DFT results

According to GGA-PBE, a two-dimensional (2D) nanosheet of indium telluride InTe (remark: without LO-TO splitting) has a maximum zone-center phonon frequency (no LO-TO splitting) of 200 1/cm.

According to GGA-PBE, HfZrO4 in P-4m2 (at 20 GPa) has an elastic constant C33 of 458.6 GPa, an elastic constant C44 of 63.61 GPa, a Poisson's ratio (Voigt–Reuss–Hill average) of 0.324, a longitudinal wave velocity of the polycrystalline aggregate of 6.879 km s⁻¹, a transverse elastic wave velocity in the polycrystal of 3.509 km s⁻¹ and a Debye temperature Θ_D from the average sound velocity of 536.6 K.

At the GGA-PBEsol level, the molybdenum tantalum niobium oxide Mo2TaNbO8 in Cmm2 shows a density of states N(E) averaged over approximately E_F ± 0.4 eV of 0.404 states/eV per atom.

At the SevenNet-0 (machine-learned potential) level, the cobalt gold silicide CoAuSi2 in Pmn2_1 (remark: doubtful: it relaxed to a cell whose proportions differ from the given one's by over 8%) shows a lowest zone-center optical phonon frequency (negative if imaginary) of 54.52 1/cm.

According to GGA-PBE, the niobium zirconium tantalum selenide NbZrTaSe6 in P3m1 has a density of states N(E) averaged over approximately E_F ± 0.2 eV of 0.398 states/eV per atom.

At the PET-OMat-S (machine-learned potential) level, Cs4SnGeCl12 in R-3m shows a bulk modulus K of 9 GPa.

According to MACE-MPA-0+D3(BJ) (machine-learned potential), the lithium gold indium selenide LiAuIn2Se4 in I-4 (remark: without LO-TO splitting) has a maximum zone-center phonon frequency (no LO-TO splitting) of 365 1/cm.

At the PW91 level, the magnesium zinc hafnium oxide MgZnHf2O6 in R3 (remark: doubtful: it includes the strain energy of another functional's geometry) shows a formation energy per atom of -2.99 eV atom⁻¹.

According to r2SCAN meta-GGA, the Ti-Ta-Nb-Al compound TiTaNbAl9 in Fmm2 (+4.5% shear, axes [001] and [010]) has a density of states N(E) averaged over approximately E_F ± 0.4 eV of 0.254 states/eV per atom, a strain energy of 11.18 meV/atom and a shear stress of 5.107 GPa.

According to GFN1-xTB (tight binding), ordered GaP0.5As0.5 in Cm (-0.8% axial strain in the [001] direction) has a strain energy of 0.345 meV/atom and a uniaxial stress (tension positive) of -0.593 GPa.

At the GW (G₀W₀@PBEsol) level, ordered In0.5Ga0.5N in P3m1 shows a calculated electronic band gap of 0.99 eV. As measured, In0.5Ga0.5N (alloy, wurtzite, P63mc) has a band gap of 1.75 eV (film, 295 K, optical absorption).

At the GLLB-SC level, Mo4SSe6Te in Pm (+4.5% axial strain in the [010] direction) shows a calculated smallest valence-to-conduction band gap at the same k-point of 1.399 eV.